A (010) slab of cesium praseodymium mercury selenide (CsPrHgSe3) [Cmcm, #63] was studied in r²SCAN+rVV10 (remark: 4f levels left out), where its semilocal electron affinity equals 1.63 eV and its semilocal ionisation energy equals 3.39 eV.
The (011) surface of Cu2VO3(AsO4) [Cc] was studied in r²SCAN+U+rVV10, where its surface energy equals 0.74 J/m2.
Within the study of doping limits (r²SCAN, against HSE06's band edges), bismuth indium oxide (BiInO4) [P2/c, #13] is found to have a p-type doping limit above the valence-band top of 1.71 eV and a n-type doping limit below the conduction-band bottom of -1.63 eV.
Within r2SCAN meta-GGA, barium lutetium oxide (Ba2Lu2O5) [Ima2, #46] is found to have a net magnetic moment of 0.00 μB/atom.
silver mercury sulfide (AgHgS) [P2_1/c, #14] was studied in r2SCAN meta-GGA, where its volume equals 23.9 Å³/atom.
Within r²SCANh, Ta4Bi8Y3LuO28 [P2/m, #10] is found to have a volume of 14.4 Å³/atom.
Within HSE06 hybrid DFT, RbCdNO3Cl2 [P6_3/mmc, #194] is found to have a calculated least direct gap of 5.11 eV.
Within r²SCAN, against HSE06's band edges, Zn_Si in monoclinic Cu2SiS3 is found to have a defect's acceptor level, above the valence-band top of 0.17 eV and a defect's deepest level, from the nearer band edge of 0.58 eV.
cesium aluminum selenide (CsAlSe2) [C2/c, #15] was studied in the study of doping limits (r²SCAN+rVV10, against HSE06's band edges), where its p-type doping limit above the valence-band top equals -0.58 eV and its n-type doping limit below the conduction-band bottom equals 0.23 eV.
Within r²SCAN+rVV10, against HSE06's band edges, H_i in Dy3S2Cl5 [Pnma, #62] (remark: 4f levels left out) is found to have a defect's deepest level, from the nearer band edge of 1.81 eV, a defect's donor level, below the conduction-band bottom of 1.81 eV, a defect's acceptor level, above the valence-band top of 2.52 eV and a formation energy of interstitial H⁺ at the valence-band top of -0.49 eV.
1T-TiTe2 [P-3m1, #164] was studied in r²SCAN+D4, where its shear modulus equals 19 GPa and its Young's modulus equals 46 GPa.
zirconium tantalum sulfide (ZrTaS4) [P2/m, #10] was studied in r²SCAN+D4, where its shear modulus equals 28 GPa and its Young's modulus equals 68 GPa.
the intermetallic V2Mn3Ga (010) surface [Cmmm, #65] was studied in r2SCAN meta-GGA, where its adsorption energy of whole H2O in r2SCAN equals -0.78 eV.
ErPO4 [I4_1/amd, #141] was studied in r2SCAN meta-GGA, where its volume equals 11.6 Å³/atom. Experimentally, it has a volume of 11.73 Å³/atom (diffraction).
Ga2ZnGeN4 [Pmn2_1, #31] was studied in r²SCAN+rVV10, where its shear modulus equals 108 GPa and its Young's modulus equals 274 GPa.
The (114) surface of ZrSnO4 [I41/a] was studied in r²SCAN+rVV10, where its surface energy equals 1.52 J/m2.
Within HSE06 hybrid DFT, lithium aluminum sulfide (LiAlS2) [I-42d, #122] is found to have a net magnetic moment of 0.00 μB/atom.
hafnium tantalum arsenide (HfTaAs) [Pnma, #62] was studied in r2SCAN meta-GGA, where its elongation of the equilibrium shape equals 1.01, its flatness of the equilibrium shape equals 1.01, its share of the equilibrium shape on its main form of face equals 32 %, its mean surface energy of the equilibrium shape equals 1.901 J/m², its formation energy of a 5 nm particle equals -0.524 eV per atom and its sphericity of the equilibrium shape equals 0.94.
barium strontium iodide (Ba2SrI6) [P-62m, #189] was studied in HSE06 hybrid DFT, where its calculated band gap equals 3.70 eV.
Within r²SCAN+rVV10, titanium germanide (Ti2Ge) [P6_3/mmc, #194] is found to have a largest atomic moment of 0.39 μB, a magnetisation of 0.00 T, a size of the spin polarisation at Fermi level of 0.00 % and a lead of parallel spins over the best other order of -6 meV per magnetic atom.
Within r²SCAN+rVV10, manganese hafnium sulfide (MnHf3S8) [R-3m, #166] is found to have a formation energy of -1.50 eV/atom.
Within r2SCAN meta-GGA, Li3SrMnN3 [R-3] is found to have a shear modulus of 65 GPa and a Young's modulus of 155 GPa.
Within r2SCAN meta-GGA, a neutral In vacancy in InZr3N2 [P63/mmc] is found to have a change of the net moment by a vacancy of 2.94 μB.
Within HSE06 hybrid DFT, CdCu2SiTeS3 [Cm, #8] is found to have a net magnetic moment of 0.00 μB/atom.
Within r2SCAN meta-GGA, In2HgGeN4 [I-42m, #121] is found to have a net magnetic moment of 0.00 μB/atom.
the tetragonal Fe2B (001) surface was studied in RPBE, where its surface energy equals 2.54 J/m2.
intermetallic CaZn4 [I4/mmm, #139] was studied in r2SCAN meta-GGA, where its density equals 5.42 g/cm³, its energy above competing phases equals 26 meV/atom, its cohesive energy equals 1.84 eV/atom and its states at Fermi level equals 0.46 per eV per atom.
Within r2SCAN meta-GGA, intermetallic Ca6Pt5 [Immm, #71] is found to have a net magnetic moment of 0.00 μB/atom.
Within r2SCAN meta-GGA, RuCd16Si15N32 [P1, #1] is found to have a net magnetic moment of 0.00 μB/atom.
MgCd [Pmma] was studied in r2SCAN meta-GGA, where its shear modulus equals 25 GPa and its Young's modulus equals 65 GPa.
Within r2SCAN meta-GGA, zirconium nickel phosphide (ZrNi4P2) [P4_2/mnm, #136] is found to have a net magnetic moment of 0.00 μB/atom.
Within r2SCAN meta-GGA, Sm2Ti2O7 [Fd-3m] (remark: 4f moments left out) is found to have a net magnetic moment of 0.00 μB/atom.